DFT results

rVV10 run on alpha-tin(110), 4.7 Å film, hydrogen-capped (remark: doubtful: it includes the strain energy of another functional's geometry) finished: E_surf with the bulk solid and H₂ molecules as reference states = 0.616 J m⁻²
rev-vdW-DF2 run on germanium diselenide (P3̄m1), 2D sheet, 4 layers finished: density of states within about 0.2 eV of the Fermi energy = 0.302 states/eV per atom
r2SCAN run on α-terbium metal finished: density of states within about 0.2 eV of the Fermi energy = 2.373 states/eV per atom, ⟨vF⟩ = 1.417 10⁵ m/s, spin polarisation of the electronic states near the Fermi level = -63.08 %, max. atomic spin moment ms = 6.077 μ_B; vs measured: ordered moment 9.5 μB (hcp, for Tb, neutron diffraction)
PBE run on Al₆NiPt₃ (P3m1) finished: density of states within about 0.4 eV of the Fermi energy = 0.216 states/eV per atom
LDA run on AuNiMn₂(110) (P4/mmm), 6.3 Å film finished: work function = 4.6 eV
PBE+D3(BJ) run on TiSnS2Se2 (Cm), sheet, 1 layer (remark: doubtful) finished: work function = 5.8 eV
WC run on B₂NP(112̄0) (P3m1), 8.7 Å film finished: computed Eg^dir = 0.963 eV
LDA run on diamond-cubic Ge (Fd-3m), (110) surface, 10.1 Å film, hydrogen-capped finished: E_surf with the bulk solid and H₂ molecules as reference states = 0.312 J m⁻²
LDA run on NbVS₄ (P6̄m2), W_Nb, 1 in 4 (remark: doubtful: it includes the strain energy of another functional's geometry) finished: energy of substitution = 0.5 eV
PBEsol run on MnTaB₄ (R3m), neutral Ta_Mn, under +1% of biaxial strain in the (0001) plane, 24-atom cell finished: average outward displacement of the defect's nearest neighbors = 0.067 Å, maximum host-atom displacement Δr_max = 0.127 Å
PBEsol run on ilmenite-type zinc metatitanate (R3̄), neutral V_Ti, 40-atom cell finished: average outward displacement of the defect's nearest neighbors = 0.229 Å, maximum host-atom displacement Δr_max = 0.305 Å
PBE run on Ca3Cu2O4Cl2 (I4/mmm) finished: volume per atom = 15 Å³ per atom
LDA run on Sb₂SeTe₂ (R3m) finished: volume per atom = 29 Å³ per atom; vs measured: Sb2SeTe2 (R-3m): volume 30.32 Å³/atom (302 K, diffraction)
HSE06@PBE run on GaAlLu₂O₆ (Cm) finished: computed bandgap = 5.6 eV
PBE+D3(BJ) run on ordered InSb₀.₅As₀.₅ (P4̄m2) finished: volume per atom = 32 Å³ per atom
r2SCAN run on MoWS₃Te (P3m1), neutral V_S (site 1 of 3), 24-atom cell, from the pure elements (remark: doubtful: it includes the strain energy of another functional's geometry) finished: defect formation enthalpy ΔHf = 3.2 eV